First-principles data

According to LDA, SnSi3 in Fmm2 (+2% uniaxial strain along [001]) (remark: without LO-TO splitting) has an ω_max(Γ) of 478 cm⁻¹.

According to LDA, tetragonal Cs2ClBr in P4/mmm (+3.6% equibiaxial strain in (001), other strain components zero) has a strain-induced change in total energy of 14.38 meV per atom and an avg. in-plane stress (+ = tension) of 1.738 GPa.

According to PBE, S in Pmma has a mean atomic volume of 20.9 Å³/atom. Experimentally, S (Fddd) has a volume of 26.15 Å³/atom (293 K, diffraction).

At the MACE-MPA-0 (machine-learned potential) level, orthorhombic Ta10Ge3Si3 in Fmm2 (+2.4% uniaxial deformation along [100]) shows a strain-induced change in total energy of 8.675 meV per atom and a uniaxial tensile stress (negative in compression) of 7.025 GPa.

At the LDA level, MoPBr in P-6m2 (at 1.5 GPa) shows a mean atomic volume of 17.3 Å³/atom.

According to HSE06@PBE, a two-dimensional crystal of InSe has a computed bandgap energy of 2.41 eV.

According to PET-MAD-S 1.6 (machine-learned potential), rhombohedral Si4GeSn3 in R3m (+1.6% (0001) biaxial strain) has a mean atomic volume of 26.2 Å³/atom.

According to MACE-MPA-0 (machine-learned potential), La2PbZrO6 in R32 has a formation energy per atom of -2.81 eV atom⁻¹.

At the PET-OMat-S (machine-learned potential) level, tetragonal MnCuTlN2 in P-4m2 shows a lowest q = 0 optical phonon frequency ν_opt (minus sign if imaginary) of -35.68 cm⁻¹.

At the PBE level, W5Mo2 in I4/mmm shows a unit cell dimension a of 3.179 angstrom, a unit-cell parameter c of 22.25 angstrom, a crystallographic density Dx of 16.41 g/cc, a mean distance to the closest neighbouring atom of 2.751 angstrom, a minimum first-shell coordination distance d_min of W of 2.749 angstrom and a distance from W to its farthest first-shell neighbor of 2.758 angstrom.

According to MACE-MPA-0 (machine-learned potential), cubic Al4ZnMgS8 in F-43m has a lowest q = 0 optical phonon frequency ν_opt (minus sign if imaginary) of 121.3 cm⁻¹.

At the GW (G₀W₀@PBE) level, GaN in Fmm2 shows a computed bandgap energy of 1.67 eV. Experiment gives GaN (P63mc) a band gap of 3.36 eV (300 K, direct).

At the PBEsol level, orthorhombic Cu3Ba2YO7 (+1% (001) biaxial strain) shows an electronic DOS in a window of about ±0.4 eV centered on the Fermi energy of 0.332 states/eV per atom, a strain-induced change in total energy of 2.449 meV per atom and an avg. in-plane stress (+ = tension) of 2.985 GPa.

According to rSCAN, cubic Cs2GeCl6 in Fm-3m (-1.5% (001) biaxial strain) has a computed lowest direct bandgap of 2.458 eV.

According to HSE06, Sn2GeSi3Sb8 in Pm has a computed bandgap energy of 0.00 eV.

At the PW91 level, a sheet of C shows a computed bandgap energy of 0.00 eV.

According to SevenNet-l3i5 (machine-learned potential), Pb4Si3C in P3m1 has a bulk modulus B of 47 GPa.

According to r2SCAN, a two-dimensional crystal of TiZrSe3Te (remark: doubtful) has a WF of 5.14 eV.

According to Stillinger-Weber (force field), rhombohedral Zn5S2Te3 in R3m (-1.5% uniaxial deformation along [1-100]) has a mean atomic volume of 24.9 Å³/atom.

According to Stillinger-Weber (force field), monoclinic Zn2HgCdS4 in Cm (remark: without LO-TO splitting) has an ω_max(Γ) of 450 cm⁻¹.

At the PBE level, rhombohedral AlScN2 in R-3m (+3.6% (10-10) biaxial strain) shows a strain perpendicular to the (10-10) plane of -1.682 %.

At the LDA level, cubic SrTiO3 in Pm-3m (-0.8% uniaxial strain along [110]) shows a strain-induced change in total energy of 0.719 meV per atom and a uniaxial tensile stress (negative in compression) of -2.514 GPa.

At the PBEsol level, SrCu2N2 in P2/m shows a mean atomic volume of 13.7 Å³/atom.

At the PBEsol level, orthorhombic NiCoSi2 in Pmn2_1 (+3% (100) biaxial strain) shows a distance from Si to its farthest first-shell neighbor of 2.599 angstrom and a strain perpendicular to the (100) plane of -5.080 %.

According to PBEsol, a two-dimensional crystal of As2Se3 (uniaxially strained in-plane by +2.4%, normal to a shortest lattice vector) has an ionisation energy of 5.22 eV.

At the AM05 level, rhombohedral Ti4C3N in R-3m shows a mean atomic volume of 9.7 Å³/atom.

According to PBE+D3(BJ), SnSiSe4 in P-3m1 has a mean atomic volume of 23.2 Å³/atom.

According to PBE, a two-dimensional crystal of SnGeO4 (uniaxial ε = +0.8% along the shortest lattice translation) has a conduction band minimum below the vacuum level of 5.71 eV.

At the GLLB-SC level, hexagonal SnSi2C3 in P6_3mc shows a CBM effective mass of 0.65 m_0.

According to PBE+U, CaCo2O4 in Pnma has a unit cell dimension a of 8.851 angstrom, a lattice parameter b of 2.927 angstrom and a unit-cell parameter c of 10.34 angstrom. As measured, it has a = 8.789, b = 2.901, c = 10.282 Å (powder X-ray diffraction, on the paper's own axes).

According to PBEsol, ZrSi3O8 in P-4m2 has a unit cell dimension a of 5.477 angstrom, a unit-cell parameter c of 8.004 angstrom, a crystallographic density Dx of 2.099 g/cc, a mean distance to the closest neighbouring atom of 1.645 angstrom, a minimum first-shell coordination distance d_min of O of 1.614 angstrom and a distance from O to its farthest first-shell neighbor of 1.628 angstrom.

At the GW (G₀W₀@PBE) level, trigonal ZrSn2S6 in P-3m1 shows a computed bandgap energy of 1.91 eV.